Computed values

- YPd₂Tl₃ (space group P6/mmm): DFT-HSE06 (remark: without LO-TO splitting) top optical phonon 183 cm⁻¹
- Al₅PtCo₂ (space group I4/mmm): PET-OMat-S (machine-learned potential) (remark: without LO-TO splitting) top optical phonon 373 cm⁻¹
- TiTaNb (space group P3m1): MACE-MPA-0 (machine-learned potential) (remark: without LO-TO splitting) top optical phonon 163 cm⁻¹
- Ni6Al5Sn (space group Cmmm): MACE-MPA-0 (machine-learned potential) (remark: without LO-TO splitting) top optical phonon 330 cm⁻¹
- ScRh4In3 (space group R-3m): MACE-MPA-0 (machine-learned potential) (remark: without LO-TO splitting) top optical phonon 206 cm⁻¹
- Na2FeC5N6H4O3 (space group Pnnm), -1% biaxial strain in the (001) plane: DFT-r2SCAN (remark: without LO-TO splitting) top optical phonon 3798 cm⁻¹ [experimental value: unstrained Na2FeC5N6H4O3 (Pnnm): highest zone-centre phonon = 3630 cm⁻¹ (FTIR)]
- Au2Sn3Pb (space group Pn-3m): HISS (remark: without LO-TO splitting) top optical phonon 131 cm⁻¹
- SnH₃Br (space group Cmc2₁): r²SCAN+D3(BJ) (remark: without LO-TO splitting) top optical phonon 2004 cm⁻¹
- IrRh2Fe3Pt2 (space group Fmmm): MACE-MPA-0 (machine-learned potential) (remark: without LO-TO splitting) top optical phonon 225 cm⁻¹
- Cs₂ScAgH₆ (space group Fm3̄m): PET-MAD-S 1.6 (machine-learned potential) (remark: without LO-TO splitting) top optical phonon 1160 cm⁻¹
- Sc5Ru4In (space group P4/mmm): DFT-PBEsol (remark: without LO-TO splitting) top optical phonon 316 cm⁻¹
- Ti₃TaRu₃Co (space group P4mm): MACE-MPA-0 (machine-learned potential) (remark: without LO-TO splitting) top optical phonon 326 cm⁻¹
- Ga₂AlB₂P₅ (space group R3m): PET-OMAD-S (machine-learned potential) (remark: without LO-TO splitting) top optical phonon 738 cm⁻¹
- Sr₂CoGe (space group R3m): DFT-PBEsol (remark: without LO-TO splitting) top optical phonon 236 cm⁻¹
- ZrFePd₂ (space group I4/mmm): DFT-HSE06 (remark: without LO-TO splitting) top optical phonon 229 cm⁻¹
- La₂SiO₅ (space group C2/c): DFT-r2SCAN (remark: without LO-TO splitting) top optical phonon 945 cm⁻¹
- Zr₄C₃P (space group R3̄m): DFT-HSE06 (remark: without LO-TO splitting) top optical phonon 633 cm⁻¹
- Zn₄Cu₃ (space group I4/mmm): PET-MAD-S 1.6 (machine-learned potential) (remark: without LO-TO splitting) top optical phonon 210 cm⁻¹
- LuPtC₂ (space group P4/nmm): PET-OMat-S (machine-learned potential) (remark: without LO-TO splitting) top optical phonon 1288 cm⁻¹
- Ti₂NbCoSi₄ (space group Pmmm): MACE-MPA-0 (machine-learned potential) (remark: doubtful: it relaxed to a cell whose proportions differ from the given one's by over 8%; without LO-TO splitting) top optical phonon 416 cm⁻¹
- PAt₃ (space group R3̄): HSE06+D3(BJ) (remark: without LO-TO splitting) top optical phonon 284 cm⁻¹
- CaGd₃Se₄ (space group Cmmm): DFT-r2SCAN (remark: not the ground state; without LO-TO splitting) top optical phonon 211 cm⁻¹
- Hg2Cd4S2Te3Se (space group Cm): Stillinger-Weber (force field) (remark: without LO-TO splitting) top optical phonon 344 cm⁻¹
- In₄B₂As₅Sb (space group P3m1): SevenNet-0 (machine-learned potential) (remark: without LO-TO splitting) top optical phonon 567 cm⁻¹